First-principles data

When W<sub>6</sub>RuC<sub>7</sub> [R3m] is calculated with DFT-r2SCAN, the V/N is 10.6 Å³ per atom.

When Ta4Ni3Si2 [P-62m] is calculated with DFT-r2SCAN, the V/N is 14.3 Å³ per atom.

We ran DFT-PBEsol on Ta<sub>2</sub>W<sub>2</sub>Re [I4/mmm] and found that its V/N is 16.1 Å³ per atom.

When Sc6Zn2N [R-3] is calculated with DFT-r2SCAN, the V/N is 18.9 Å³ per atom.

We ran r2SCAN+rVV10 on Y<sub>3</sub>N<sub>2</sub> [R-3m] and found that its V/N is 18.3 Å³ per atom.

When α-PbO2-type stannic oxide is calculated with DFT-r2SCAN, the V/N is 11.9 Å³ per atom. As measured, SnO2 (P42/mnm) has a volume of 11.92 Å³/atom (diffraction).

When Hf<sub>4</sub>Ta<sub>2</sub>GaC<sub>5</sub> [P6<sub>3</sub>/mmc] is calculated with DFT-r2SCAN, the V/N is 13.1 Å³ per atom.

We ran DFT-r2SCAN on MnTi3N4 [R-3m] and found that its V/N is 9.7 Å³ per atom.